Calculated properties

formula; space group; system; functional; remark; result; experiment
orthorhombic cadmium tellurite (CdTeO₃); Pbca; temperature: 300; r²SCAN+rVV10; -; "r2SCAN Boltzmann-transport lattice thermal conductivity κl along the best-conducting direction at 300 K 1.39 W/(m·K); mean κ_lat at 300 K with no phonon–isotope scattering (r2SCAN phonon BTE) 1.16 W/(m·K); τ_4ph⁻¹/τ_tot⁻¹ for heat-carrying modes (r2SCAN-BTE, T = 300 K) 19.3 %; thermal-conductivity-weighted median phonon mean free path at 300 K from r2SCAN BTE calculations 9.1 nm; κ_lat along the a axis at 300 K from the phonon Boltzmann equation in r2SCAN 0.71 W/(m·K); lattice thermal conductivity along the b axis at 300 K (BTE, r2SCAN) 1.33 W/(m·K)"; -
Hg2AsP3; P21; temperature: 300; r²SCAN+rVV10; -; "r2SCAN Boltzmann-transport lattice thermal conductivity κl along the best-conducting direction at 300 K 1.43 W/(m·K); mean κ_lat at 300 K with no phonon–isotope scattering (r2SCAN phonon BTE) 1.16 W/(m·K); τ_4ph⁻¹/τ_tot⁻¹ for heat-carrying modes (r2SCAN-BTE, T = 300 K) 17.0 %; thermal-conductivity-weighted median phonon mean free path at 300 K from r2SCAN BTE calculations 69.8 nm; κ_lat along the a axis at 300 K from the phonon Boltzmann equation in r2SCAN 0.90 W/(m·K); lattice thermal conductivity along the b axis at 300 K (BTE, r2SCAN) 1.43 W/(m·K)"; -
half-Heusler ZrPdPb; -; temperature: 300; r2SCAN; -; "r2SCAN Boltzmann-transport lattice thermal conductivity κl along the best-conducting direction at 300 K 10.04 W/(m·K); mean κ_lat at 300 K with no phonon–isotope scattering (r2SCAN phonon BTE) 10.24 W/(m·K); τ_4ph⁻¹/τ_tot⁻¹ for heat-carrying modes (r2SCAN-BTE, T = 300 K) 4.3 %; thermal-conductivity-weighted median phonon mean free path at 300 K from r2SCAN BTE calculations 104.3 nm; κ_lat along the a axis at 300 K from the phonon Boltzmann equation in r2SCAN 10.04 W/(m·K); lattice thermal conductivity along the b axis at 300 K (BTE, r2SCAN) 10.04 W/(m·K)"; -
Cs2ZnSnS4; C2/c; temperature: 300; r²SCAN+rVV10; -; "r2SCAN Boltzmann-transport lattice thermal conductivity κl along the best-conducting direction at 300 K 0.95 W/(m·K); mean κ_lat at 300 K with no phonon–isotope scattering (r2SCAN phonon BTE) 0.78 W/(m·K); τ_4ph⁻¹/τ_tot⁻¹ for heat-carrying modes (r2SCAN-BTE, T = 300 K) 11.0 %; thermal-conductivity-weighted median phonon mean free path at 300 K from r2SCAN BTE calculations 28.9 nm; κ_lat along the a axis at 300 K from the phonon Boltzmann equation in r2SCAN 0.95 W/(m·K); lattice thermal conductivity along the b axis at 300 K (BTE, r2SCAN) 0.92 W/(m·K)"; -
ZnInAl2As3Se; Pm; temperature: 300; r2SCAN; -; "r2SCAN Boltzmann-transport lattice thermal conductivity κl along the best-conducting direction at 300 K 13.36 W/(m·K); mean κ_lat at 300 K with no phonon–isotope scattering (r2SCAN phonon BTE) 11.66 W/(m·K); τ_4ph⁻¹/τ_tot⁻¹ for heat-carrying modes (r2SCAN-BTE, T = 300 K) 9.3 %; thermal-conductivity-weighted median phonon mean free path at 300 K from r2SCAN BTE calculations 196.5 nm; κ_lat along the a axis at 300 K from the phonon Boltzmann equation in r2SCAN 10.97 W/(m·K); lattice thermal conductivity along the b axis at 300 K (BTE, r2SCAN) 13.36 W/(m·K)"; -
CsRbCdSnTe4; P-42c; -; r²SCAN+rVV10; -; r2SCAN Boltzmann-transport lattice thermal conductivity κl along the best-conducting direction at 300 K 1.28 W/(m·K); -
alpha-magnesium silver antimonide; -; temperature: 300; r²SCAN+rVV10; -; "r2SCAN Boltzmann-transport lattice thermal conductivity κl along the best-conducting direction at 300 K 0.54 W/(m·K); mean κ_lat at 300 K with no phonon–isotope scattering (r2SCAN phonon BTE) 0.52 W/(m·K); τ_4ph⁻¹/τ_tot⁻¹ for heat-carrying modes (r2SCAN-BTE, T = 300 K) 24.4 %; thermal-conductivity-weighted median phonon mean free path at 300 K from r2SCAN BTE calculations 9.2 nm; κ_lat along the a axis at 300 K from the phonon Boltzmann equation in r2SCAN 0.52 W/(m·K); lattice thermal conductivity along the b axis at 300 K (BTE, r2SCAN) 0.52 W/(m·K)"; thermal conductivity = 0.85 W/(m K) (300 K, less the electrons' part, fit to measured lattice thermal conductivity)
BaCdZnSb2; Pnma; temperature: 300; r²SCAN+rVV10; -; "r2SCAN Boltzmann-transport lattice thermal conductivity κl along the best-conducting direction at 300 K 1.32 W/(m·K); mean κ_lat at 300 K with no phonon–isotope scattering (r2SCAN phonon BTE) 0.86 W/(m·K); τ_4ph⁻¹/τ_tot⁻¹ for heat-carrying modes (r2SCAN-BTE, T = 300 K) 12.9 %; thermal-conductivity-weighted median phonon mean free path at 300 K from r2SCAN BTE calculations 7.4 nm; κ_lat along the a axis at 300 K from the phonon Boltzmann equation in r2SCAN 0.49 W/(m·K); lattice thermal conductivity along the b axis at 300 K (BTE, r2SCAN) 1.32 W/(m·K)"; -
tetragonal GdYH₂O₂; P4̄m2; temperature: 300; r2SCAN; without scattering by spins; "r2SCAN Boltzmann-transport lattice thermal conductivity κl along the best-conducting direction at 300 K 24.96 W/(m·K); mean κ_lat at 300 K with no phonon–isotope scattering (r2SCAN phonon BTE) 24.12 W/(m·K); κ_lat along the a axis at 300 K from the phonon Boltzmann equation in r2SCAN 24.96 W/(m·K); lattice thermal conductivity along the b axis at 300 K (BTE, r2SCAN) 24.96 W/(m·K); c-axis lattice thermal conductivity at 300 K from the Boltzmann transport equation with r2SCAN 21.61 W/(m·K)"; -
rhombohedral Ge₂Te₃; R3̄; temperature: 300; r²SCAN+D4; -; "r2SCAN Boltzmann-transport lattice thermal conductivity κl along the best-conducting direction at 300 K 0.69 W/(m·K); mean κ_lat at 300 K with no phonon–isotope scattering (r2SCAN phonon BTE) 0.56 W/(m·K); τ_4ph⁻¹/τ_tot⁻¹ for heat-carrying modes (r2SCAN-BTE, T = 300 K) 20.8 %; thermal-conductivity-weighted median phonon mean free path at 300 K from r2SCAN BTE calculations 5.0 nm; κ_lat along the a axis at 300 K from the phonon Boltzmann equation in r2SCAN 0.69 W/(m·K); lattice thermal conductivity along the b axis at 300 K (BTE, r2SCAN) 0.69 W/(m·K)"; -
2H-tungsten disulfide; -; temperature: 300; r²SCAN+rVV10; -; "r2SCAN Boltzmann-transport lattice thermal conductivity κl along the best-conducting direction at 300 K 201.76 W/(m·K); mean κ_lat at 300 K with no phonon–isotope scattering (r2SCAN phonon BTE) 185.79 W/(m·K); τ_4ph⁻¹/τ_tot⁻¹ for heat-carrying modes (r2SCAN-BTE, T = 300 K) 4.4 %; thermal-conductivity-weighted median phonon mean free path at 300 K from r2SCAN BTE calculations 371.0 nm; κ_lat along the a axis at 300 K from the phonon Boltzmann equation in r2SCAN 201.76 W/(m·K); lattice thermal conductivity along the b axis at 300 K (BTE, r2SCAN) 201.76 W/(m·K)"; thermal conductivity = 124 W/(m K) (in the basal plane, 295 K)
cubic actinium oxyfluoride (AcOF); F4̄3m; temperature: 300; r2SCAN; -; "r2SCAN Boltzmann-transport lattice thermal conductivity κl along the best-conducting direction at 300 K 12.19 W/(m·K); mean κ_lat at 300 K with no phonon–isotope scattering (r2SCAN phonon BTE) 12.19 W/(m·K); τ_4ph⁻¹/τ_tot⁻¹ for heat-carrying modes (r2SCAN-BTE, T = 300 K) 6.1 %; thermal-conductivity-weighted median phonon mean free path at 300 K from r2SCAN BTE calculations 50.2 nm; κ_lat along the a axis at 300 K from the phonon Boltzmann equation in r2SCAN 12.19 W/(m·K); lattice thermal conductivity along the b axis at 300 K (BTE, r2SCAN) 12.19 W/(m·K)"; -
cubic PbTe₂ (lead telluride); Pa3̄; temperature: 300; r2SCAN; -; "r2SCAN Boltzmann-transport lattice thermal conductivity κl along the best-conducting direction at 300 K 0.41 W/(m·K); mean κ_lat at 300 K with no phonon–isotope scattering (r2SCAN phonon BTE) 0.41 W/(m·K); τ_4ph⁻¹/τ_tot⁻¹ for heat-carrying modes (r2SCAN-BTE, T = 300 K) 17.7 %; thermal-conductivity-weighted median phonon mean free path at 300 K from r2SCAN BTE calculations 2.3 nm; κ_lat along the a axis at 300 K from the phonon Boltzmann equation in r2SCAN 0.41 W/(m·K); lattice thermal conductivity along the b axis at 300 K (BTE, r2SCAN) 0.41 W/(m·K)"; -
orthorhombic ZrSnO₄ (zirconium tin oxide); Cmmm; temperature: 300; r2SCAN; -; "r2SCAN Boltzmann-transport lattice thermal conductivity κl along the best-conducting direction at 300 K 39.35 W/(m·K); mean κ_lat at 300 K with no phonon–isotope scattering (r2SCAN phonon BTE) 30.32 W/(m·K); τ_4ph⁻¹/τ_tot⁻¹ for heat-carrying modes (r2SCAN-BTE, T = 300 K) 4.0 %; thermal-conductivity-weighted median phonon mean free path at 300 K from r2SCAN BTE calculations 63.7 nm; κ_lat along the a axis at 300 K from the phonon Boltzmann equation in r2SCAN 25.37 W/(m·K); lattice thermal conductivity along the b axis at 300 K (BTE, r2SCAN) 23.68 W/(m·K)"; -
monoclinic KMgAlAs₂ (potassium magnesium aluminum arsenide); P2₁/c; -; r2SCAN; -; r2SCAN Boltzmann-transport lattice thermal conductivity κl along the best-conducting direction at 300 K 5.46 W/(m·K); -
trigonal CdZnTeS; P3m1; temperature: 300; r2SCAN; -; "r2SCAN Boltzmann-transport lattice thermal conductivity κl along the best-conducting direction at 300 K 11.38 W/(m·K); mean κ_lat at 300 K with no phonon–isotope scattering (r2SCAN phonon BTE) 10.98 W/(m·K); τ_4ph⁻¹/τ_tot⁻¹ for heat-carrying modes (r2SCAN-BTE, T = 300 K) 22.8 %; thermal-conductivity-weighted median phonon mean free path at 300 K from r2SCAN BTE calculations 151.0 nm; κ_lat along the a axis at 300 K from the phonon Boltzmann equation in r2SCAN 11.38 W/(m·K); lattice thermal conductivity along the b axis at 300 K (BTE, r2SCAN) 11.38 W/(m·K)"; -
LiMoO2; P-1; temperature: 300; r2SCAN; -; "r2SCAN Boltzmann-transport lattice thermal conductivity κl along the best-conducting direction at 300 K 11.99 W/(m·K); mean κ_lat at 300 K with no phonon–isotope scattering (r2SCAN phonon BTE) 8.76 W/(m·K); τ_4ph⁻¹/τ_tot⁻¹ for heat-carrying modes (r2SCAN-BTE, T = 300 K) 12.9 %; thermal-conductivity-weighted median phonon mean free path at 300 K from r2SCAN BTE calculations 30.4 nm; κ_lat along the a axis at 300 K from the phonon Boltzmann equation in r2SCAN 11.99 W/(m·K); lattice thermal conductivity along the b axis at 300 K (BTE, r2SCAN) 10.35 W/(m·K)"; -
rhombohedral PtSnS₄ (platinum tin sulfide); R3̄m; temperature: 300; r²SCAN+rVV10; -; "r2SCAN Boltzmann-transport lattice thermal conductivity κl along the best-conducting direction at 300 K 57.77 W/(m·K); mean κ_lat at 300 K with no phonon–isotope scattering (r2SCAN phonon BTE) 40.07 W/(m·K); τ_4ph⁻¹/τ_tot⁻¹ for heat-carrying modes (r2SCAN-BTE, T = 300 K) 6.0 %; thermal-conductivity-weighted median phonon mean free path at 300 K from r2SCAN BTE calculations 161.4 nm; κ_lat along the a axis at 300 K from the phonon Boltzmann equation in r2SCAN 57.77 W/(m·K); lattice thermal conductivity along the b axis at 300 K (BTE, r2SCAN) 57.77 W/(m·K)"; -
cubic CsSrAsO₃; P2₁3; temperature: 300; r2SCAN; -; "r2SCAN Boltzmann-transport lattice thermal conductivity κl along the best-conducting direction at 300 K 0.65 W/(m·K); mean κ_lat at 300 K with no phonon–isotope scattering (r2SCAN phonon BTE) 0.65 W/(m·K); τ_4ph⁻¹/τ_tot⁻¹ for heat-carrying modes (r2SCAN-BTE, T = 300 K) 15.9 %; thermal-conductivity-weighted median phonon mean free path at 300 K from r2SCAN BTE calculations 17.9 nm; κ_lat along the a axis at 300 K from the phonon Boltzmann equation in r2SCAN 0.65 W/(m·K); lattice thermal conductivity along the b axis at 300 K (BTE, r2SCAN) 0.65 W/(m·K)"; -
cubic CsRbTlAsTe₃; P2₁3; temperature: 300; r²SCAN+rVV10; -; "r2SCAN Boltzmann-transport lattice thermal conductivity κl along the best-conducting direction at 300 K 0.26 W/(m·K); mean κ_lat at 300 K with no phonon–isotope scattering (r2SCAN phonon BTE) 0.26 W/(m·K); τ_4ph⁻¹/τ_tot⁻¹ for heat-carrying modes (r2SCAN-BTE, T = 300 K) 11.7 %; thermal-conductivity-weighted median phonon mean free path at 300 K from r2SCAN BTE calculations 9.7 nm; κ_lat along the a axis at 300 K from the phonon Boltzmann equation in r2SCAN 0.26 W/(m·K); lattice thermal conductivity along the b axis at 300 K (BTE, r2SCAN) 0.26 W/(m·K)"; -
Cs2RbBi2NbV2O12; C2/c; temperature: 300; r2SCAN; -; "r2SCAN Boltzmann-transport lattice thermal conductivity κl along the best-conducting direction at 300 K 1.12 W/(m·K); mean κ_lat at 300 K with no phonon–isotope scattering (r2SCAN phonon BTE) 0.88 W/(m·K); τ_4ph⁻¹/τ_tot⁻¹ for heat-carrying modes (r2SCAN-BTE, T = 300 K) 17.4 %; thermal-conductivity-weighted median phonon mean free path at 300 K from r2SCAN BTE calculations 7.0 nm; κ_lat along the a axis at 300 K from the phonon Boltzmann equation in r2SCAN 0.81 W/(m·K); lattice thermal conductivity along the b axis at 300 K (BTE, r2SCAN) 0.75 W/(m·K)"; -
orthorhombic MnGe₃O₈; Immm; temperature: 300; r2SCAN; without scattering by spins; "r2SCAN Boltzmann-transport lattice thermal conductivity κl along the best-conducting direction at 300 K 50.75 W/(m·K); mean κ_lat at 300 K with no phonon–isotope scattering (r2SCAN phonon BTE) 40.90 W/(m·K); κ_lat along the a axis at 300 K from the phonon Boltzmann equation in r2SCAN 50.75 W/(m·K); lattice thermal conductivity along the b axis at 300 K (BTE, r2SCAN) 32.14 W/(m·K); c-axis lattice thermal conductivity at 300 K from the Boltzmann transport equation with r2SCAN 34.90 W/(m·K)"; -
rhombohedral ordered Ga₀.₂Al₀.₈P; R3m; temperature: 300, grain: 20; r²SCAN+rVV10; -; "r2SCAN Boltzmann-transport lattice thermal conductivity κl along the best-conducting direction at 300 K 64.98 W/(m·K); mean κ_lat at 300 K with no phonon–isotope scattering (r2SCAN phonon BTE) 54.16 W/(m·K); τ_4ph⁻¹/τ_tot⁻¹ for heat-carrying modes (r2SCAN-BTE, T = 300 K) 7.5 %; thermal-conductivity-weighted median phonon mean free path at 300 K from r2SCAN BTE calculations 238.3 nm; κ_lat along the a axis at 300 K from the phonon Boltzmann equation in r2SCAN 64.98 W/(m·K); lattice thermal conductivity along the b axis at 300 K (BTE, r2SCAN) 64.98 W/(m·K)"; -
Mg5ZnSb4; Pm; -; r2SCAN; -; r2SCAN Boltzmann-transport lattice thermal conductivity κl along the best-conducting direction at 300 K 1.23 W/(m·K); -